## HfO2: the (−111) surface of monoclinic HfO2 with 2 Cl, 2 F and 2 H added, structure 38bf9e
r2SCAN results
energy from the start: -0.65 eV

## CrB-type AlHf (Cmcm, no. 63)
r2SCAN results
density: 9.09 g/cm³
energy above competing phases: 20 meV/atom
cohesive energy: 5.43 eV/atom
states at Fermi level: 0.51 per eV per atom
lab value: density 8.97 g/cm³ (Bf type, powder, directly measured density)

## CsInZr2O6 (Immm)
r2SCAN+rVV10 results
net magnetic moment: 0.00 μB/atom

## aluminum arsenate (Cmmm, no. 65), Vac_{O}^0, O-rich
r2SCAN results
formation energy: 4.09 eV

## WS2:Nb (5% WSe2, [Nb] = 10^20.7 cm⁻³, growth temperature 1100 °C, anion share 0.65)
VASP (PBEsol) results
remark: an upper limit
log10 of the compensating charge per cm³: 12

## SnS, doped with 10^20.5 cm⁻³ Na and 10^20.4 cm⁻³ Sb, grown at 700 °C with anion share 0.8
HSE (33% exact exchange) results
acceptor level: 0.00140 eV

## beryllium-doped BAs with a dopant concentration of 10^18.2 cm⁻³, annealed at 575 °C after growth at 825 °C, an anion share of 1 and a hydrogen partial pressure of 10^−3.5 bar
VASP (PBEsol) results
log10 of the holes per cm³: 18.06
acceptor level: 0.0454 eV
supersaturation: -0.568 eV

## 10^20.7 cm⁻³ Nb-doped WS2 from growth at 1100 °C and anion share 0.9
VASP (PBEsol with hybrid band edges) results
remark: an upper limit
log10 of the compensating charge per cm³: 12

## RuNbAs (Ima2, no. 46)
r2SCAN results
formation energy: -0.47 eV/atom

## Ir3Be2 (I4/mmm)
r2SCAN results
computed band gap: 0.00 eV

## chalcopyrite copper aluminum disulfide, (101) surface plane
HSE06, with the vacuum from r2SCAN results
ionisation energy by HSE06 at the most stable face: 6.32 eV
electron affinity by HSE06: 3.17 eV

## GaP–GaAs alloy (20% GaAs) doped with Hg to 10^19.2 cm⁻³, grown at 725 °C, anion share 0.47 and a hydrogen partial pressure of 10^−1.5 bar, with a post-growth anneal at 375 °C
Our DFT code (r2SCAN) results
remark: in holes, at the solubility limit
log10 of the doping limit per cm³: 16.87

## Pb5Zn2F14 (Cmce)
r2SCAN results
net magnetic moment: 0.00 μB/atom

## Pd3Sn/Rh(111) slab strained by +1.5% and held at 170 °C
RPBE adsorption energies and vibrations in a desorption rate by detailed balance results
desorption temperature: 288 K

## Cd5Hg2Cu4S9 (C2, no. 5)
r2SCAN results
volume: 22.2 Å³/atom

## zircon (ZrSiO4)
r2SCAN results
volume: 10.9 Å³/atom
lab value: volume 10.94 Å³/atom (diffraction)

## Ni2TiP2 (P-3m1, no. 164)
r2SCAN results
formation energy: -0.86 eV/atom

## GaBaSiH (P3m1, no. 156), face: (0 0 1)
a learned potential, on slabs that it relaxed and DFT didn't results
mean surface energy of the equilibrium shape, from slabs that a learned potential relaxed and DFT didn't: 0.90 J/m²
share of the equilibrium shape on its main form of face, from slabs that a learned potential relaxed and DFT didn't: 52 %
flatness of the equilibrium shape, from slabs that a learned potential relaxed and DFT didn't: 1.05
elongation of the equilibrium shape, from slabs that a learned potential relaxed and DFT didn't: 1
sphericity of the equilibrium shape, from slabs that a learned potential relaxed and DFT didn't: 0.95
share of the equilibrium shape on {001}, from slabs that a learned potential relaxed and DFT didn't: 12 %

## VBiPbO5 (C2/m, no. 12)
r2SCAN results
density: 7.46 g/cm³
energy above competing phases: 9 meV/atom
cohesive energy: 4.93 eV/atom

## Pt6Zr7Lu3 (Amm2, no. 38)
r2SCAN results
density: 11.87 g/cm³
energy above competing phases: 45 meV/atom
cohesive energy: 6.40 eV/atom
states at Fermi level: 1.05 per eV per atom

## U2W3Si4 (P21/c)
r2SCAN results
net magnetic moment: 0.49 μB/atom

## half-Heusler IrHfSb
r2SCAN+rVV10 results
density: 13.21 g/cm³
energy above competing phases: -273 meV/atom
cohesive energy: 6.72 eV/atom

## Al3Ba (Pmmm, no. 47)
r2SCAN results
volume: 26.2 Å³/atom

## 3R-CuLaO2
r2SCAN results
formation energy: -2.51 eV/atom